First-principles data

r²SCAN predicts that Ni₄Ir₃ (space group I4/mmm, No. 139) has a density of 15.59 g/cm³, an energy above competing phases of 76 meV/atom, a cohesive energy of 5.65 eV/atom and a states at Fermi level of 1.11 per eV per atom. r2SCAN+rVV10 predicts that In4Bi3P (space group P-43m) has a shear modulus of 18 GPa and a Young's modulus of 46 GPa. Experimentally, BiMn2O5 (Pbam) has a Curie-Weiss temperature of -236 K (orthorhombic). HSE06 fit to orders gives mullite-type BiMn₂O₅ (transition: Néel) a Curie-Weiss temperature by the fit to orders in HSE06 of -53 K. r²SCAN gives the (100) surface of BiInS₂ (space group P2₁/m, No. 11) a surface energy of 0.27 J/m2. derived from G₀W₀@HSE06 predicts that ordered ZnSe₀.₅S₀.₅ (space group P4̄m2, No. 115) has a widening of HSE06's gap by G0W0 of 0.65 eV. r²SCAN predicts that Zr₂PbC MAX phase has an energy of formation of -0.80 eV/atom. AMSET (on r2SCAN's bands) gives ordered PtSe₀.₅S₀.₅ (space group P4̄m2, No. 115) a mobility of electrons in the cell of 77.1 cm²/(V s) and a mobility of holes in the cell of 113.0 cm²/(V s). r²SCAN gives Cr₃GaN (space group P4̄m2, No. 115) a largest atomic moment of 2.43 μB, a magnetisation of 0.00 T, a size of the spin polarisation at Fermi level of 0.00 % and a lead of parallel spins over the best other order of -236 meV per magnetic atom. HSE06 predicts that Ba6ZrS8 (space group Fm-3m) has a calculated least direct gap of 3.18 eV. derived from the RPA on the spins' coupling (on r2SCAN+U's orbitals) predicts that manganese fluorosilicate (MnSiF₆) (space group R3̄, No. 148) (remark: too small to rank the orders) has a lead of the best antiparallel order over parallel spins by the RPA of 0.3 meV per magnetic atom. r²SCAN gives chalcopyrite BeSiAs₂ a density of 4.09 g/cm³, an energy above competing phases of -116 meV/atom and a cohesive energy of 3.84 eV/atom. r²SCAN gives Sr2BN2Br (space group R-3m) a shear modulus of 17.5 GPa and a Young's modulus of 47 GPa. r²SCAN predicts that Fe3GeSi2 (space group P6/mmm) has a largest atomic moment of 2.02 μB, a magnetisation of 0.00 T, a size of the spin polarisation at Fermi level of 0.00 % and a lead of parallel spins over the best other order of -20.6 meV per magnetic atom. r²SCAN gives Sc₃Fe₇B₂ (space group P6₃/mmc, No. 194) a volume of 12.7 Å³/atom. diffusion Monte Carlo on cohesion (with LDA's fixed nodes, against r2SCAN+rVV10) predicts that sulfur (S) (space group R3̄, No. 148) has a correction by diffusion Monte Carlo to the cohesive energy of -0.22 eV per atom. r²SCAN predicts that lead(II) oxide (PbO) (space group P4/nmm, No. 129) has a net moment of 0.00 μB/atom. r²SCAN predicts that Pd₄B (space group C2/c, No. 15) has a net moment of 0.00 μB/atom. As measured, Y2Ti2O7 (Fd-3m) has a bulk modulus of 204 GPa (high-pressure X-ray diffraction). HSE06 predicts that pyrochlore yttrium dititanate (space group Fd3̄m, No. 227) has a Young's modulus in HSE06 of 287 GPa, a shear modulus of 112.9 GPa and a bulk modulus in HSE06 of 207 GPa. r²SCAN predicts that Fe₁₄CoAl (space group Cmmm, No. 65) has a density of 7.65 g/cm³, an energy above competing phases of 11 meV/atom, a cohesive energy of 4.68 eV/atom and a states at Fermi level of 0.48 per eV per atom. In experiments on KMgPO4·H2O (Pmn21), the volume is 10.95 Å³/atom (224 K, diffraction). the RPA on the volume (on r2SCAN's orbitals) predicts that KMgPO4·H2O (space group Pmn21) has a volume by the RPA of 10.89 Å³ per atom. r²SCAN gives the (10-10) surface of hexagonal ZrP (space group P63/mmc) a work function of 4.05 eV. r2SCAN+U+rVV10 predicts that Ti3SnO8 (space group Cmmm) has a calculated least direct gap of 2.35 eV. r²SCAN predicts that ordered Ge₀.₁₂₅Si₀.₈₇₅ (space group P1, No. 1) has an energy of formation of 0.00 eV/atom. HSE06 gives murdochite-type Mg₆MnO₈ a largest atomic moment of 2.64 μB, a magnetisation of 0.00 T and a lead of parallel spins over the best other order of -2 meV per magnetic atom. In the lab, Ca2(CO3)F2 (Pbcn) shows a density of 3.126 g/cm³ (brenkite, calculated from X-ray cell). r²SCAN predicts that brenkite (Ca₂(CO₃)F₂) has a density of 3.17 g/cm³, an energy above competing phases of 10 meV/atom and a cohesive energy of 5.86 eV/atom. r2SCAN+rVV10 predicts that α-B (space group R-3m) has a net moment of 0.00 μB/atom. the RPA on formation and cohesion (on r2SCAN's orbitals) predicts that In₂Sb₂Te₅ (space group P3̄m1, No. 164) has a cohesive energy by the RPA of 2.55 eV per atom. r²SCAN predicts that FeCo₂Al₄ (space group I4/mmm, No. 139) has a density of 5.13 g/cm³, an energy above competing phases of 91 meV/atom, a cohesive energy of 4.39 eV/atom and a states at Fermi level of 0.21 per eV per atom. Measurements on CaAl2 (Fd-3m) find a volume of 21.49 Å³/atom (diffraction). r²SCAN predicts that MgCu2-type CaAl₂ has a volume of 21.1 Å³/atom. As measured, MnMoO4 (C2/m) has a density of 4.05 g/cm³. r2SCAN+U+rVV10 gives α-manganese molybdate a density of 4.19 g/cm³ and an energy above competing phases of 48 meV/atom. r²SCAN predicts that CoNi₄ (space group I4/mmm, No. 139) has a magnetisation μ0M in r2SCAN of 1.03 T and a self-consistent bound on the energy product in r2SCAN of 210 kJ/m³. r²SCAN gives BaPt₅Ge₂ (space group Immm, No. 71) a density of 14.21 g/cm³, an energy above competing phases of 29 meV/atom, a cohesive energy of 5.40 eV/atom and a states at Fermi level of 0.33 per eV per atom.